First-principles data

monoclinic Bi3S4 (space group C2/m) by r2SCAN+rVV10 → volume 26.0 Å³ per atom
InGaAl3Sb5 (space group R3m), -3% biaxial strain in the (0001) plane by HSE → volume 29.1 Å³ per atom
Al5As4Sb (space group Imm2), +2.4% biaxial strain in the (001) plane by HSE → volume 24.6 Å³ per atom
cubic Ti3Pt (space group Pm-3m) by rMS-RPBEl → volume 16.2 Å³ per atom [experimental value: Ti3Pt (Pm-3n): volume 15.91 Å³/atom (diffraction)]
cubic CoTa (space group Pm-3m) by PET-OMat-S (machine-learned potential) (remark: not the ground state) → volume 14.6 Å³ per atom
CsFeI2Br (space group C2/m), spins parallel by GGA-PBEsol → volume 39.7 Å³ per atom
cubic Sr2MoCdO6 (space group Fm-3m) by r2SCAN+D3(BJ) → volume 13.7 Å³ per atom
triclinic C7H6FN3O4S2 (space group P1), under biaxial strain of -1.2% in the (001) plane by HSE06+D3 → volume 10.9 Å³ per atom